DFT results

* B20 CoSi (P213): r2SCAN meta-GGA formation enthalpy -0.48 eV atom⁻¹; vs experiment: formation enthalpy = -100 kJ/mol (298 K)
* Ni2Si (Pnma): PET-OMATPES (a learned potential that was trained on r2SCAN), at its own relaxed structure and not DFT's formation enthalpy -0.52 eV atom⁻¹; vs experiment: formation enthalpy = -132 kJ/mol (anti-PbCl2 type, low-temperature form, 298 K)
* Bi2Ge3O9 (P63/m): vdW-DF3-opt2 formation enthalpy -1.64 eV atom⁻¹
* L12 YPd3: B3LYP formation enthalpy -1.09 eV atom⁻¹; vs experiment: formation enthalpy = -316 kJ/mol (direct synthesis calorimetry)